Simulation summary

Formula & Space group & System & lab value & Method & Remark & Result \\
\hline
ordered Hg$_{0.75}$Zn$_{0.25}$S$_{0.5}$Te$_{0.5}$ & Pmm2, no. 25 & - & - & OFR2 & - & average volume per atom 28.2 Å^3/atom \\
Ag2 Zn1 & I4/mmm, no. 139 & (100) biaxial strain, ε$_{∥}$ = +2.4%, ε$_{⊥}$ = 0 & - & PBEsol & - & electronic density of states near the Fermi level (within about 0.2 eV) 0.287 states/eV per atom; mean carrier speed at the Fermi energy 11.42 10⁵ m/s \\
ordered Sn$_{0.5}$Si$_{0.5}$HfO$_{4}$ & C2/m, no. 12 & - & - & r2SCAN & - & average volume per atom 11.1 Å^3/atom \\
Co2 Ir3 Ti3 & P$\bar{6}$2m, no. 189 & under uniaxial strain of -3.6% in the [0001] direction, other dimensions fixed & - & PBEsol & - & calculated band-gap energy 0.00 eV \\
Li3ReO4 & I-42m & at 5 GPa & - & HSEsol+SOC & - & calculated min. direct gap 1.840 eV \\
ordered Sn$_{0.8}$Ge$_{0.2}$ & I4/m, no. 87 & - & - & HSEsol & doubtful: a reported test of magnetic order or of stability may not show what is said of it & electronic density of states near the Fermi level (within about 0.4 eV) 0.492 states/eV per atom; Γ-point frequency of the computational cell's topmost phonon branch 118.3 cm-1 \\
As4 Be1 Cd1 Si2 & I$\bar{4}$, no. 82 & - & - & TPSSh & - & calculated band-gap energy 1.76 eV \\
Co1 Ni1 Ta4 & I422, no. 97 & uniaxial strain ε = +0.5% along [001] & - & HSE06 & - & lowest zone-centre optic mode frequency (negative when imaginary) -38.33 cm-1 \\
ordered Cs$_{0.5}$K$_{0.5}$InPb & P4mm, no. 99 & +1.12% shear, axes [100] and [001] & - & HSE06 & - & calculated band-gap energy 0.00 eV \\
Bi1 Br3 Cl3 Li2 Rb1 & P1, no. 1 & -1% (100) biaxial strain & - & evGW0@r²SCAN & - & calculated band-gap energy 5.96 eV \\
Mg3Hf3Ir3InGa2 & Imm2 & - & - & vdW-DF3-opt1 & doubtful & conduction-band effective mass 1.14 m0 \\
ordered Ga$_{0.75}$Al$_{0.25}$P$_{0.5}$As$_{0.5}$ & Fmm2, no. 42 & - & - & r2SCAN & - & ΔE$_{f}$ -0.53 eV per atom \\
K2 O6 Te1 Ti1 & Fm$\bar{3}$m, no. 225 & - & - & r2SCAN & doubtful: two programs disagree under PBEsol & median of the optical transition energies 6.686 eV \\
Cl1 Co1 O6 Sr1 & P312, no. 149 & - & - & PBEsol+U & without LO-TO splitting & maximum zone-center phonon frequency (no LO-TO splitting) 730 cm-1 \\
zincblende ZnTe & - & uniaxial strain ε = -1.6% along [111] & - & PBEsol & - & energy relative to the unstrained structure 1.890 meV atom⁻¹; stress along the uniaxial loading direction (positive for tension) -1.296 GPa \\
ordered In$_{0.75}$Al$_{0.25}$P & R3m, no. 160 & - & In0.75Al0.25P (alloy, P63mc): band gap 2.05 eV (nanostructure, 300 K, cathodoluminescence) & HSE06 & - & calculated min. direct gap 1.911 eV \\